Fe4 Ta1 V1 in F-43m
functional: SevenNet-0 (machine-learned potential)
volume: 12.1 Å³ per atom

Cu3 Pt3 Rh2 in C222
functional: r²SCAN
energy of formation: -0.05 eV per atom

CaLiGa3 in I-4m2
functional: r²SCAN
density of states within about 0.2 eV of the Fermi level: 0.328 states/eV per atom
shear modulus (Hill average): 37.34 GPa
Young's modulus (Hill average): 90.56 GPa
elastic constant C11: 104.8 GPa
elastic constant C12: 15.55 GPa
elastic constant C13: 32.69 GPa

C2 Mo1 Nb1 in P-6
functional: GGA-PBEsol
energy of formation: -0.21 eV per atom

Mg2 Pb3 S5 in C2/m
functional: N12
remark: doubtful: it includes the strain energy of another functional's geometry
energy of formation: -0.69 eV per atom

Sc6MgZnO2 in Fm-3m, +1.6% biaxial strain in the (110) plane
functional: HSE
calculated band gap: 0.00 eV

TaFe2B in Cmcm
functional: r²SCAN
longitudinal speed of sound in a polycrystal: 6.074 km/s
transverse speed of sound in a polycrystal: 3.577 km/s
elastic Debye temperature: 529.0 K

Ge1 O3 Sn1 in Cmcm
functional: MACE-MPA-0 (machine-learned potential)
shear modulus (Hill average): 21.86 GPa
Young's modulus (Hill average): 55.67 GPa
Poisson's ratio (Hill average): 0.273
longitudinal speed of sound in a polycrystal: 3.578 km/s
transverse speed of sound in a polycrystal: 1.998 km/s
elastic Debye temperature: 271.5 K

K1 Rb1 Te5 in Cm
functional: N12
bulk modulus: 14 GPa

Cu1 N4 Sr8 in R-3m
functional: r²SCAN
density: 3.697 g/cm³
mean distance to the nearest neighbour: 2.648 Å
lattice constant a: 7.707 Å
lattice constant c: 21.50 Å
mean distance from the Cu site to its 6 nearest neighbours: 3.139 Å

ordered Zr6Al0.5Ga0.5O in R-3
functional: r²SCAN
density of states within about 0.4 eV of the Fermi level: 0.813 states/eV per atom

Hf1 Sn1 Te4 in P-3m1
functional: r2SCAN+rVV10
calculated band gap: 0.00 eV

Ag1 Nb1 Pd1 in I4mm
functional: RPA@r2SCAN
energy of formation: -0.03 eV per atom

Ga2 In4 Se3 Te3 in P3m1, -1.2% (0001) biaxial strain
functional: HSE06+D3
calculated smallest direct gap: 1.271 eV
energy relative to the unstrained cell: 2.443 meV/atom
mean in-plane stress, positive in tension: -1.226 GPa

NaCl-type GaP
functional: MACE-MPA-0 (machine-learned potential)
longitudinal speed of sound in a polycrystal: 5.771 km/s
transverse speed of sound in a polycrystal: 3.341 km/s
elastic Debye temperature: 430.8 K
lab value: GaP (F-43m): longitudinal speed of sound = 6.32 km/s (298 K), transverse speed of sound = 3.75 km/s; GaP (cubic, F-43m): Debye temperature = 460 K

Al1 Co3 Mo2 in Cmmm
functional: GGA-PBEsol
volume: 12.2 Å³ per atom

Ir8Ge in I4/mmm, +3% biaxial strain in the (110) plane
functional: GFN1-xTB (tight binding)
volume: 14.5 Å³ per atom

Ag1 Hf1 Sc1 Se4 in Imma
functional: PBE0
calculated smallest direct gap: 1.789 eV

Ag1 Cu1 O8 Sr2 Y2 in Amm2
functional: GGA-PBEsol
calculated band gap: 0.00 eV

Se4 Te2 V3 in P3m1, treated as non-magnetic
functional: GAM
density of states within about 0.4 eV of the Fermi level: 0.905 states/eV per atom

A15 Cr3Rh in Pm-3n, +4.5% shear, axes [110] and [001]
functional: vdW-DF3-opt2
density of states within about 0.2 eV of the Fermi level: 1.638 states/eV per atom

Ba7 C2 Y3 in Cmmm, cell parameters taken from Ba7Y3O2
functional: r²SCAN
density of states within about 0.4 eV of the Fermi level: 1.602 states/eV per atom

C14H8S2 in P21/c, cell parameters taken from C14H8Se2
functional: rVV10
hole mass (harmonic mean over directions): 2.669 m_e
shear modulus (Hill average): 3.35 GPa
Young's modulus (Hill average): 8.80 GPa
Poisson's ratio (Hill average): 0.313

Co9 Cu5 in Amm2, +3.6% (001) biaxial strain
functional: GGA-PBEsol
calculated band gap: 0.00 eV

Cs1 Hf1 Sb1 in P4/nmm
functional: SevenNet-l3i5 (machine-learned potential)
elastic constant C11: 23.01 GPa
elastic constant C12: 14.47 GPa
elastic constant C13: -0.56 GPa
elastic constant C33: -0.94 GPa
elastic constant C44: -0.14 GPa

Ga2 Ti1 Zn1 in P4/mmm, cell parameters taken from MgTiGa2
functional: TM
density of states within about 0.2 eV of the Fermi level: 0.311 states/eV per atom
mean Fermi velocity: 6.486 10⁵ m/s

CuNiCl3I in P1
functional: GGA-PBEsol
remark: not the ground state
net moment: 0.49 μB per atom

Be1 Hg1 Se4 Si1 in I-4
functional: r²SCAN
volume: 23.7 Å³ per atom

Ag2FeCuSb2O8 in P-4
functional: OFR2
net moment: 0.36 μB per atom

Ge3 V5 in P63/mcm, +2% [1-100] uniaxial strain
functional: GGA-PBEsol
remark: doubtful: this method may have relaxed the cell to another structure than the given one
volume: 13.7 Å³ per atom
lab value: unstrained Ge3 V5 (P63/mcm): volume = 14.23 Å³/atom (diffraction)

C6H10Br2N2Pt in P21/c
functional: HSE06+D3
shortest distance from Br to its first shell of neighbours: 2.429 Å
longest distance from Br to its first shell of neighbours: 2.523 Å

Cd1 Pd1 in Pm-3m, cell parameters taken from PdIn
functional: rev-vdW-DF2
remark: doubtful
mean Fermi velocity: 7.724 10⁵ m/s